Simulation summary

Compound; Symmetry; System; measured; Functional; Remark; E_form [eV/atom]
GaAlNi4Si2Ge4; P1, No. 1; superlattice with a 2 + 2 repeat; -; PET-OMat-S (machine-learned potential); -; -0.30
In3Ir2; P-3m1, No. 164; -; -; HSE; -; -0.25
Cu2SnIn; P-6m2, No. 187; superlattice with a 3 + 3 repeat; -; GGA-PBEsol; -; -0.02
Al2Ag2La; I4/mmm, No. 139; -; -; PET-OMat-S (machine-learned potential); -; -0.37
copper germanium selenide (Cu2GeSe3); Cc, No. 9; -; formation enthalpy -173.9 kJ/mol, or -0.3004 eV/atom (powder, 298 K, EMF with a solid Cu+ electrolyte); r²SCAN; doubtful: it includes the strain energy of another functional's geometry; -0.30
Zn2CuPtLa; P4/nmm, No. 129; -; -; mBEEF; doubtful: it includes the strain energy of another functional's geometry; -0.61
PtIr3Ba2; R-3m, No. 166; -; -; SOGGA; -; -0.20
PtCoMo2; I4/mmm, No. 139; -; -; BEEF-vdW; -; -0.10
SnGeSe4; P222_1, No. 17; superlattice with a 4 + 4 repeat; -; r2SCAN+D3(BJ); doubtful: it includes the strain energy of another functional's geometry; -0.34
Pd2LaSbP; P4/nmm, No. 129; -; -; PET-OMat-S (machine-learned potential); -; -0.96
WC-type zirconium monotelluride; -; -; -; WC; -; -1.00
AgIn3SbAsSe2; Pmm2; 1 + 1 superlattice; -; r2SCAN+rVV10; doubtful: it includes the strain energy of another functional's geometry; -0.36
Co2TiTa; P4/mmm, No. 123; superlattice with a 1 + 1 repeat; -; RPA@PBEsol; doubtful: it includes the strain energy of another functional's geometry; -0.20
AISe (AgInSe2); R-3m, No. 166; -; AgInSe2 (I-42d): formation enthalpy -0.6265 eV/atom; RPA@r2SCAN; doubtful: it includes the strain energy of another functional's geometry; -0.43
Li2Ni3Cu3; R-3m, No. 166; superlattice with a 1 + 1 repeat; -; RPA@PBEsol; doubtful: it includes the strain energy of another functional's geometry; 0.02
PNBrCl; Cm; 1 + 1 superlattice; -; PET-MAD-S 1.6+D3(BJ) (machine-learned potential); -; -0.67
SrBaSe4Te2; P2_1, No. 4; superlattice with a 2 + 2 repeat; -; MACE-MPA-0 (machine-learned potential); -; -1.00
BiRhS; P2_13, No. 198; -; -; MACE-MPA-0 (machine-learned potential); -; -0.42
Ca2SiGeO6; R-3m, No. 166; superlattice with a 2 + 2 repeat; -; MACE-MPA-0 (machine-learned potential); -; -2.63
RuInSn; P4/nbm; 2 + 2 superlattice; -; MACE-MPA-0 (machine-learned potential); -; -0.11
Zn2IrRuMg2; Amm2, No. 38; superlattice with a 1 + 1 repeat; -; PET-OMat-S (machine-learned potential); -; -0.16
Sn2Ag3Cu3; P2_1/m, No. 11; superlattice with a 2 + 2 repeat; -; r²SCAN; -; 0.07
AlAuS2; P3m1, No. 156; -; -; GGA-PBEsol; -; -0.60
monoclinic barium bismuth oxide; C2/m, No. 12; -; -; r²SCAN; -; -2.03